Hg3K6O (C2/m) (at p = 1 GPa) was studied in SevenNet-l3i5 (machine-learned potential), where its mean atomic volume equals 36.4 A^3/atom. Within DFT-HSE06, YScAu2Ga2 (C2/m) is found to have a mean atomic volume of 19.7 A^3/atom. InSc3S (Pm-3m) was studied in DFT-PBEsol, where its mean atomic volume equals 21.5 A^3/atom. Within DFT-HSE06, L21 InPd2Mn is found to have a mean atomic volume of 16.5 A^3/atom. Within PET-MAD-S 1.6+D3(BJ) (machine-learned potential), InSe (indium(II) selenide) (C2/m) ((100) plane strained biaxially by -1.5%) (remark: doubtful: it relaxed to a cell whose proportions differ from the given one's by over 8%) is found to have a mean atomic volume of 26.2 A^3/atom. NbIrCo (P63/mmc) was studied in DFT-r2SCAN, where its mean atomic volume equals 13.8 A^3/atom. Within TM, AuNbTi (P4/nmm) is found to have a mean atomic volume of 17.0 A^3/atom. LiRh2Si2 (P4/mbm) was studied in DFT-HSE06, where its mean atomic volume equals 13.2 A^3/atom. Within optB88-vdW, Pd2W (Immm) is found to have a mean atomic volume of 15.2 A^3/atom. In experiments on NbC (Fm-3m), the volume is 11.16 Å³/atom (diffraction). Within DFT-PBEsol, B1 niobium(IV) carbide is found to have a mean atomic volume of 11.0 A^3/atom. Within DFT-r2SCAN, SnS2 (tin(IV) sulfide) (Pa-3) is found to have a mean atomic volume of 26.2 A^3/atom. Within DFT-PBEsol, cubic Ti2MgO4 (+1% strain applied along the [001] axis) is found to have a mean atomic volume of 10.7 A^3/atom. Li4Ag4Se3S (Cm) was studied in DFT-PBEsol, where its mean atomic volume equals 18.9 A^3/atom. Mo5Nb2Hf (I4/mmm) was studied in r2SCAN+SOC, where its mean atomic volume equals 16.7 A^3/atom. Within BEEF-vdW, ZrSn3S7Te (P3m1) (remark: doubtful: it relaxed to a cell whose proportions differ from the given one's by over 8%) is found to have a mean atomic volume of 26.4 A^3/atom. Cu9Pd2Li (P-3m1) was studied in HISS, where its mean atomic volume equals 12.7 A^3/atom.